Simulation summary

When ScCuO2 (P63/mmc) is measured, a = 3.217, c = 11.405 Å (200 K, diffraction). With DFT-PBEsol, we obtain for 2H-ScCuO₂ (P6₃/mmc) an a of 3.207 angstrom, a c of 11.32 angstrom, a density ρ of 4.627 g/cm³, an average nearest-neighbor distance ⟨dNN⟩ of 1.890 angstrom and a mean nearest-neighbour (NN) distance of scandium for a coordination number of 6 of 2.111 angstrom. With DFT (r2SCAN), we obtain for Ca₂ScAg₃ intermetallic (P4/mmm) an a of 3.550 angstrom, a c of 11.01 angstrom, a density ρ of 5.369 g/cm³ and an average nearest-neighbor distance ⟨dNN⟩ of 3.055 angstrom. With DFT (r2SCAN), we obtain for Ag5Sn (P-62m) (+2% biaxial strain in the (0001) plane) an a of 5.209 angstrom, a c of 4.764 angstrom, a density ρ of 9.758 g/cm³, an average nearest-neighbor distance ⟨dNN⟩ of 2.945 angstrom, a shortest Ag–X distance (X in the first shell) of 2.942 angstrom and a longest Ag bond length in the first coordination shell of 3.042 angstrom. Calculations on ordered Ge₀.₂₅Si₀.₇₅ (I4̄2d) with hybrid DFT (HSE06) yield an a of 5.494 angstrom, a c of 10.99 angstrom, a density ρ of 3.142 g/cm³, an average nearest-neighbor distance ⟨dNN⟩ of 2.368 angstrom, a shortest Ge–X distance (X in the first shell) of 2.402 angstrom and a longest Ge bond length in the first coordination shell of 2.402 angstrom. Calculations on Al3AsSb2 (I-4m2) (-3% uniaxial strain along [001]) with DFT (r2SCAN) yield an a of 4.299 angstrom, a c of 17.48 angstrom, a density ρ of 4.106 g/cm³, an average nearest-neighbor distance ⟨dNN⟩ of 2.577 angstrom, a shortest Sb–X distance (X in the first shell) of 2.640 angstrom and a longest Sb bond length in the first coordination shell of 2.642 angstrom. As measured, LiInTe2 (tetragonal, I-42d) at ambient pressure has a density of 4.87 g/cm³. Calculations on LiInTe2 (P-3m1) (at 4 GPa) with hybrid DFT (HSE06) yield an a of 4.129 angstrom, a c of 6.644 angstrom, a density ρ of 6.382 g/cm³, an average nearest-neighbor distance ⟨dNN⟩ of 2.893 angstrom, a shortest In–X distance (X in the first shell) of 2.932 angstrom and a longest In bond length in the first coordination shell of 2.932 angstrom. Measurements on Co2C (Pnnm) find a = 4.371, b = 4.447, c = 2.897 Å (diffraction, on the paper's own axes). Measurements on unstrained Co2C (Pnnm) find a density of 7.76 g/cm³. With DFT (r2SCAN), we obtain for the cobalt carbide Co₂C (Pnnm) (ε_[100] = +1.2%, uniaxial) an a of 4.371 angstrom, a b-axis lattice constant of 4.300 angstrom, a c of 2.843 angstrom, a density ρ of 8.072 g/cm³, an average nearest-neighbor distance ⟨dNN⟩ of 1.882 angstrom and a shortest C–X distance (X in the first shell) of 1.882 angstrom. With DFT (r2SCAN), we obtain for RuPd₅ intermetallic (P6̄2m) an a of 4.747 angstrom, a c of 4.514 angstrom, a density ρ of 11.94 g/cm³ and an average nearest-neighbor distance ⟨dNN⟩ of 2.713 angstrom. With DFT (r2SCAN), we obtain for Al₃GaC₂O₂ (Fmm2) (ε_[010] = -0.8%, uniaxial) an a of 6.552 angstrom, a b-axis lattice constant of 6.574 angstrom, a c of 8.452 angstrom, a density ρ of 3.771 g/cm³, an average nearest-neighbor distance ⟨dNN⟩ of 1.912 angstrom and a shortest Ga–X distance (X in the first shell) of 1.905 angstrom. With DFT (r2SCAN), we obtain for Nb₄InC₂Se (P6̄m2) an a of 3.276 angstrom, a c of 13.17 angstrom, a density ρ of 7.995 g/cm³ and an average nearest-neighbor distance ⟨dNN⟩ of 2.369 angstrom. Calculations on NaLiAg2HfS4 (P-42m) (+2% biaxial strain in the (001) plane) with DFT (r2SCAN) yield an a of 6.168 angstrom, a c of 6.040 angstrom, a density ρ of 3.992 g/cm³, an average nearest-neighbor distance ⟨dNN⟩ of 2.514 angstrom, a shortest Hf–X distance (X in the first shell) of 2.396 angstrom and a longest Hf bond length in the first coordination shell of 2.396 angstrom. Calculations on the francium potassium hydride FrK₂H₃ (P3̄m1) with DFT (r2SCAN) yield an a of 4.188 angstrom, a c of 10.39 angstrom, a density ρ of 3.199 g/cm³, an average nearest-neighbor distance ⟨dNN⟩ of 2.931 angstrom and a mean nearest-neighbour (NN) distance of potassium for a coordination number of 6 of 2.887 angstrom.